{"compound": "fergusonite YNbO4", "method": "GGA-PBEsol", "atomic volume [Å3/atom]": 12.1, "expt.": "volume = 12.22 Å³/atom (diffraction)"}
{"compound": "HgSiF6", "space_group": "R-3", "method": "GGA-PBEsol", "atomic volume [Å3/atom]": 12.8}
{"compound": "InGa4As2Sb3", "space_group": "Imm2", "method": "GGA-PBEsol", "remark": "without LO-TO splitting", "highest-frequency Γ mode without LO–TO splitting [cm^-1]": 246}
{"compound": "zinc-blende MgSe", "system": "+2.25% equibiaxial strain in (111)", "method": "HSE", "atomic volume [Å3/atom]": 27.0}
{"compound": "MgRuO4Cl", "space_group": "C2/m", "method": "HSE", "remark": "doubtful", "calculated energy gap [eV]": 1.23}
{"compound": "famatinite-type Cu3SbSe4", "method": "PET-OMAD-S (machine-learned potential)", "remark": "without LO-TO splitting", "highest-frequency Γ mode without LO–TO splitting [cm^-1]": 204}
{"compound": "ZrTi2SnS8", "space_group": "P2/m", "method": "rVV10", "atomic volume [Å3/atom]": 21.6}
{"compound": "H4NF", "space_group": "P-43m", "method": "G0W0+BSE", "binding energy of the first direct exciton [eV]": 1.084, "optical gap (lowest bright exciton) [eV]": 8.879, "n_BSE(589 nm)": 1.555, "expt.": "H4NF (solid, P63mc): refractive index = 1.312 (extrapolated to infinite wavelength)"}
{"compound": "Cd2Zn2SeS3", "space_group": "C2", "method": "HSE", "calculated energy gap [eV]": 2.37}
{"compound": "W4Pt", "space_group": "R-3m", "method": "PET-MAD-S 1.6 (machine-learned potential)", "formation energy per atom [eV/atom]": 0.10}
{"compound": "Sn4Ge7Si", "space_group": "P3m1", "method": "GFN1-xTB (tight binding)", "bulk modulus [GPa]": 61}
{"compound": "AgZnSbO4", "space_group": "I-4", "method": "r²SCAN", "calculated density [g/cm^3]": 5.259, "average nearest-neighbour interatomic distance [Å]": 1.964, "lattice parameter a [Å]": 5.245, "unit cell dimension c [Å]": 8.242, "avg. NN distance at the Sb site (4 neighbors) [Å]": 1.885}
{"compound": "CoIn2Cu", "space_group": "P4/mmm", "method": "SCAN", "remark": "not the ground state", "net magnetic moment μ [Bohr magnetons per atom]": 0.28}
{"compound": "rock-salt ZnO", "space_group": "Fm-3m", "system": "uniaxial [001] strain of -1.5%", "method": "r²SCAN", "calculated density [g/cm^3]": 6.923, "average nearest-neighbour interatomic distance [Å]": 2.107, "minimum first-shell coordination distance d_min of O [Å]": 2.107, "d_max from O to its first coordination shell [Å]": 2.152, "mean lateral strain ε_lat [%]": 0.602, "expt.": "unstrained ZnO (rock salt, Fm-3m): density = 6.91 g/cm³"}
{"compound": "TiRhBi", "space_group": "F-43m", "method": "DFT-LDA", "remark": "without LO-TO splitting", "highest-frequency Γ mode without LO–TO splitting [cm^-1]": 217}
{"compound": "Cu3CdZn2Te6", "space_group": "P3m1", "method": "PBEsol+DMFT", "maximum long-time d-shell magnetic moment in the paramagnetic phase [μ_B]": 0.006, "highest instantaneous on-site magnetic moment of the d electrons [μ_B]": 0.261, "quasiparticle mass enhancement": 1.001}
{"compound": "Sb2O3", "space_group": "P21/c", "system": "-1.2% equibiaxial strain in (010)", "method": "evGW0@r2SCAN", "calculated energy gap [eV]": 3.51, "expt.": "unstrained Sb2O3 (phase not stated): band gap = 4.2 eV"}
{"compound": "KLuPo2", "space_group": "P63/mmc", "method": "vdW-DF-C09", "atomic volume [Å3/atom]": 35.7}
{"compound": "KSrI3", "space_group": "Cmcm", "method": "PET-OMat-S (machine-learned potential)", "formation energy per atom [eV/atom]": -1.75}
{"compound": "Hf2SnS2Se4", "space_group": "P3m1", "system": "+3% equibiaxial strain in (0001)", "method": "r2SCAN+D3(BJ)", "remark": "without LO-TO splitting", "highest-frequency Γ mode without LO–TO splitting [cm^-1]": 311}
{"compound": "NbCoGa2", "space_group": "P4/mmm", "system": "uniaxial [100] strain of -3%", "method": "GGA-PBEsol", "atomic volume [Å3/atom]": 13.6}
{"compound": "AlBPSb", "space_group": "P3m1", "method": "PBEsol+SOC", "calculated energy gap [eV]": 0.47}
{"compound": "Ga5AlP4Sb2", "space_group": "Pmm2", "method": "B1WC", "calculated lowest direct bandgap [eV]": 1.110}
{"compound": "SnGe", "space_group": "P3m1", "method": "GGA-PBEsol", "calculated energy gap [eV]": 0.00}
{"compound": "Ba", "space_group": "Im-3m", "system": "-1.5% equibiaxial strain in (001)", "method": "mBEEF", "density of states within about 0.2 eV of the Fermi energy [states/eV per atom]": 1.307, "mean Fermi velocity ⟨vF⟩ [10⁵ m/s]": 3.668, "elastic strain energy [meV atom⁻¹]": 1.545, "average in-plane normal stress (+ tensile, − compressive) [GPa]": -0.154}
{"compound": "Sc3Ru2Ni", "space_group": "P4/mmm", "method": "GGA-PBEsol", "resistivity ρ at 300 K [μΩ·cm]": 6.6}
{"compound": "NiHf", "space_group": "P21/m", "method": "GGA-PBEsol", "formation energy per atom [eV/atom]": -0.51, "expt.": "NiHf (Cmcm): formation enthalpy = -96.7 kJ/mol (by direct synthesis calorimetry)"}
{"compound": "Ba3PtO4", "space_group": "I4/mmm", "system": "-1% equibiaxial strain in (001)", "method": "r2SCAN+SOC", "calculated lowest direct bandgap [eV]": 1.909}
{"compound": "BaMgF2", "space_group": "R-3m", "method": "GGA-PBEsol", "stiffness matrix element C33 [GPa]": 65.91, "stiffness matrix element C44 [GPa]": 20.50, "Poisson's ratio (Voigt–Reuss–Hill average)": 0.330, "longitudinal acoustic velocity (polycrystalline average) [km/s]": 4.316, "polycrystalline transverse sound velocity [km/s]": 2.175, "ΘD (elastic) [K]": 254.2}
{"compound": "MoAlN2", "space_group": "P3m1", "method": "OFR2", "calculated energy gap [eV]": 0.00}
{"compound": "AgCuF6", "space_group": "R-3", "method": "rSCAN", "remark": "doubtful: it includes the strain energy of another functional's geometry", "formation energy per atom [eV/atom]": -1.31}
{"compound": "PdNiCuSi", "space_group": "I-4m2", "system": "on the lattice of PdNiCuGa", "method": "TPSS", "density of states within about 0.2 eV of the Fermi energy [states/eV per atom]": 0.528, "mean Fermi velocity ⟨vF⟩ [10⁵ m/s]": 5.379, "maximum site-projected spin moment [μ_B]": 0.000}